* K6CTe [C2/m]: MACE-MPA-0 (machine-learned potential) atomic volume 49.8 Å³ per atom
* W-Mo compound W₃Mo [Immm]: GGA-PBE density of states within about 0.2 eV of the Fermi energy 0.497 states/eV per atom, average electron speed at the Fermi level 7.257 10⁵ m/s
* LiBr (lithium bromide) [I4/mmm], substitutional S on the Br site, +2% biaxial strain in the (001) plane, 1/16 doping: GGA-PBE net spin magnetization integrated over the cell 1 μB, maximum atom-resolved spin moment 0.385 μB
* Ta₅VN₆ (tantalum vanadium nitride) [P6̄]: r²SCAN cell parameter a 5.172 Å, lattice parameter c 5.743 Å, D_calc 12.97 g/cm³, ⟨d_NN⟩ 2.070 Å, average distance between Ta and its 3 nearest neighbours 2.104 Å
* Cd₂HgSSe₂ [Imm2], (100) face, thickness t = 8.5 Å: r²SCAN CBM depth below vacuum 4.45 eV
* TiCoGe (titanium cobalt germanide) [P6̄2m]: GGA-PBEsol formation energy -0.67 eV/atom
* CdSe (cadmium selenide), (110) surface slab, with a thickness of about 9 Å: PW91 calculated bandgap 1.48 eV
* Sc₂GaAlO₆ (scandium gallium aluminum oxide) [R3]: HSE calculated maximum bandgap in the neighbourhood of the Fermi energy 6.198 eV, calculated gap between the highest occupied and lowest unoccupied levels 6.198 eV
* In2AlN3 [P3m1]: r²SCAN calculated maximum bandgap in the neighbourhood of the Fermi energy 0.531 eV, calculated gap between the highest occupied and lowest unoccupied levels 0.531 eV
* Mg₂Al₃InS₈ (magnesium aluminum indium sulfide) [R3̄m]: DFT-LDA average electron effective mass 0.33 m_e
* β-PbO [Pbcm], two-dimensional (2D) nanosheet, 1L nanosheet: DFT-LDA CBM depth below vacuum 2.46 eV
* t-ZrO₂, (100) face, thickness t = 9.1 Å: HSE06@PBE calculated lowest direct bandgap 4.903 eV [expt.: ZrO2 (tetragonal, P42/nmc): smallest direct gap 5.87 eV (film, nanostructure, 5 nm layers in Al2O3 nanolaminate, Al2O3 absorption subtracted, optical transmission and reflection)]
* CuPt-ordered Ga₂AsSb [R3m], neutral missing Sb atom, calculated in a cell of 28 atoms: r²SCAN mean outward displacement of first-shell atoms from the defect site -0.324 Å, max. displacement of host atoms 0.626 Å
* Ga₂AlSb₃ (gallium aluminum antimonide) [P3m1], (112̄0) face, thickness t = 6.6 Å: r²SCAN ⟨d_NN⟩ 2.654 Å, vertical distance between the film's topmost and bottommost nuclei 4.883 Å, minimum distance between any two atoms 2.639 Å
* GeSi₂N₄ [P2₁/m], (010) face, thickness t = 6.0 Å: revTPSS ionisation energy 6.20 eV
* Zn₅STe₄ [R3m], substitutional Ga on the Zn site (site 2 of 5), 1/20 substitution: PET-OMat-S (machine-learned potential) substitution energy 0.71 eV
* zinc-blende InP, (110) face, thickness t = 16.9 Å: Vashishta (force field) specific surface energy 0.60 J/m^2 [expt.: surface energy 0.86 J/m² ((110) face, fracture surface energy)]
* Cd₃HgS₂Se₂ [Pm]: GGA-PBE cell parameter a 7.028 Å, b-axis lattice constant 4.305 Å, lattice parameter c 7.450 Å
* CsKAgGaF₆ [F4̄3m], substitutional Ba on the Cs site, 1/4 substitution: GGA-PBE substitution energy -1.52 eV
* rutile NiF₂ [P4₂/mnm], substitutional Au on the Ni site, 1/8 substitution: GGA-PBEsol (remark: not the ground state) substitution energy 3.46 eV
* Ag-Bi compound Ag₃Bi [Pm3̄m], substitutional Pb on the Bi site, 1/8 substitution: GGA-PBEsol density of states within about 0.4 eV of the Fermi energy 0.284 states/eV per atom
* moganite (SiO2) [C2/c], N substituting for O (site 2 of 3), 8.33% N: HSE06@PBE calculated maximum bandgap in the neighbourhood of the Fermi energy 3.615 eV, calculated gap between the highest occupied and lowest unoccupied levels 2.794 eV, net spin magnetization integrated over the cell 1 μB, maximum atom-resolved spin moment 0.285 μB [expt.: undoped SiO2 (quartz, P3121): band gap 9.0 eV (approximate)]
* GeSi₅ [Imm2], neutral missing Ge atom, 30-atom supercell, Si-rich conditions: PET-MAD-S 1.6 (machine-learned potential) defect formation enthalpy ΔH_f 4.02 eV
* GaAlAs2 [P1], neutral Ga-on-Al antisite (site 1 of 2), 36-atom cell, from the pure elements: GGA-PBE (remark: doubtful) defect formation enthalpy ΔH_f 0.28 eV
* Zr₂CN [R3̄m], substitutional Cl on the C site, 1/8 substitution: GGA-PBE density of states within about 0.4 eV of the Fermi energy 0.272 states/eV per atom
* Ba₂SrSn₃O₉ (barium strontium tin oxide) [P3̄m1], substitutional N on the O site (4-fold site), 1/18 substitution: r²SCAN net spin magnetization integrated over the cell 1 μB, maximum atom-resolved spin moment 0.582 μB
* wurtzite-derived MgGeN₂, (100) face, thickness t = 5.5 Å: r²SCAN+D3(BJ)-ATM calculated lowest direct bandgap 1.948 eV [expt.: MgGeN2 (Pna21): band gap 4.28 eV (film, optical transmittance)]
* LiMnAs (lithium manganese arsenide) [P4/nmm], neutral Li-on-As antisite defect, vs. pure elements, 24 atoms/cell: GGA-PBEsol defect formation enthalpy ΔH_f 3.19 eV
* BaHgO2 [R-3m]: PBE0@PBE calculated lowest direct bandgap 4.994 eV
* TaSe₂ (tantalum selenide), substitutional Nb on the Ta site in a sheet, 1/12 substitution: GGA-PBEsol substitution energy -0.25 eV
* K₂O₆BrCl [R3m], neutral missing Cl atom, calculated in a cell of 70 atoms: DFT-LDA calculated maximum bandgap in the neighbourhood of the Fermi energy 1.956 eV, calculated gap between the highest occupied and lowest unoccupied levels 1.056 eV
* In₃P₂As [P3m1], (112̄0) face, thickness t = 8.4 Å: GGA-PBEsol CBM depth below vacuum 4.00 eV